With r2SCAN+rVV10, we obtain for a sheet of PbBrI in R3m (layer count 2) a calculated minimum vertical band gap of 3.014 eV.
With PBEsol, we obtain for a (010)-oriented surface of cotunnite-type CaH2 in Pnma (film thickness 3.6 Å) a calculated minimum vertical band gap of 3.564 eV.
Calculations on a sheet of GaS in R3m (4 layers) with PBE+D3(BJ) yield a calculated minimum vertical band gap of 1.775 eV. In experiments on bulk GaS (P63/mmc), the smallest direct gap is 2.8 eV (298 K, approximate one-photon absorption edge).
Calculations on a (100)-oriented surface of In3Ga2AlP6 in C2 (film thickness 18.0 Å) with HSE06@PBE yield a calculated minimum vertical band gap of 1.859 eV.
With PBE, we obtain for a (11-20)-oriented surface of InAl2BSb4 in R3m (film thickness 4.2 Å) a calculated minimum vertical band gap of 1.325 eV.
Calculations on a (010)-oriented surface of Ta2O5 in Cmmm (film thickness 6.6 Å) with PBEsol yield a calculated minimum vertical band gap of 2.850 eV. Measurements on bulk Ta2O5 (Amm2) find a band gap of 4.0 eV (powder, diffuse reflectance).
With HSE06@PBE, we obtain for a (001)-oriented surface of BaSiN2 in Cmce (film thickness 7.6 Å) a calculated minimum vertical band gap of 2.997 eV. As measured, bulk BaSiN2 (Cmce) has a band gap of 4.1 eV (powder, diffuse reflectance).
With HSE06@PBE, we obtain for a (001)-oriented surface of B1 YN (film thickness 4.9 Å) a calculated minimum vertical band gap of 1.809 eV. In the lab, bulk YN (Fm-3m) shows a smallest direct gap of 1.45 eV (powder, optical absorption edge).
Calculations on Ga4AlSb5 in R3m with PBE yield a calculated minimum vertical band gap of 0.208 eV. In experiments on Al0.2Ga0.8Sb (alloy, F-43m), the band gap is 0.94 eV (300 K, cast ingot, p-type 8.6e17 to 2.8e18 cm-3, optical).
Calculations on a sheet of Pd3P2S8 in P-3m1 (number of layers: 1) with HSE06@PBE yield a calculated minimum vertical band gap of 2.966 eV.
Calculations on orthorhombic perovskite SrHfO3 in Pnma with LDA yield a calculated minimum vertical band gap of 4.150 eV. In the lab, SrHfO3 (Pnma) shows a band gap of 6.1 eV (film, spectroscopic ellipsometry).
Calculations on a (11-20)-oriented surface of Ga4AlP2As3 in R3m (film thickness 7.9 Å) with PBEsol yield a calculated minimum vertical band gap of 1.444 eV.
With HSE06@PBE, we obtain for SnGeSb4Te8 in Cm (remark: doubtful: the gap is so narrow that the bands may be crossed or inverted) a calculated minimum vertical band gap of 0.130 eV.
Calculations on a (001)-oriented surface of Te11Se in C2 (film thickness 5.9 Å) with LDA yield a calculated minimum vertical band gap of 0.878 eV.
With PBE0@PBE, we obtain for a sheet of HfSSe in P2/m (1 layer) a calculated minimum vertical band gap of 2.192 eV.
With HSE06@PBE, we obtain for a sheet of PbSiN2 in P3m1 (number of layers: 1) a calculated minimum vertical band gap of 2.563 eV.